First-principles data

zinc-blende BAs (under uniaxial strain of -1.5% in the [110] direction) was studied in r2SCAN meta-GGA, where its mean atomic volume equals 13.6 Å³ per atom. Experimentally, unstrained BAs (F-43m) has a volume of 13.63 Å³/atom (diffraction).